DFT results

Within sX-LDA, tetragonal NbNO5 (No. 129) is found to have a calculated bandgap energy of 3.7 eV.
Within r2SCAN, rhombohedral CsRbBr2I4 (No. 166) is found to have a hole conductivity effective mass (directional harmonic mean) of 1.704 m₀, a G_VRH of 3.55 GPa, an E_VRH of 9.41 GPa, a C11 of 15.57 GPa and a C12 of 7.75 GPa.
Within HISS+SOC, monoclinic TiPtGe (No. 11) is found to have a calculated bandgap energy of 0.0 eV.
MgZn4Se4Te (Imm2) was studied in r2SCAN, where its electron effective mass equals 0.14 m₀.
Within PBEsol+DMFT, trigonal VSnPt2S8 (No. 156) is found to have a calculated bandgap energy of 0.0 eV.
Th3P4-type La3Te4 (+1% uniaxial strain parallel to [110]) was studied in MACE-MPA-0 (machine-learned potential), where its V/N equals 33 Å³ per atom. In the lab, unstrained La3Te4 (I-43d) shows a volume of 31.79 Å³/atom (diffraction).
Nb4ZnC2As (P-6m2) (-1.5% biaxial strain in the (0001) plane) was studied in r2SCAN, where its unit-cell parameter a equals 3.202 angstrom, its cell length c equals 12.82 angstrom, its density equals 7.820 g/cm3, its mean nearest-neighbor separation equals 2.324 angstrom, its shortest Nb–neighbor distance in the first coordination shell equals 2.165 angstrom and its largest Nb–ligand distance in the first coordination shell equals 2.223 angstrom.
Within SevenNet-0 (machine-learned potential), rhombohedral Mg2In3 (No. 166) ((11-20) plane strained biaxially by -3%) is found to have an E_strain of 3.934 meV per atom and an average in-plane stress (tensile positive) of -0.856 GPa.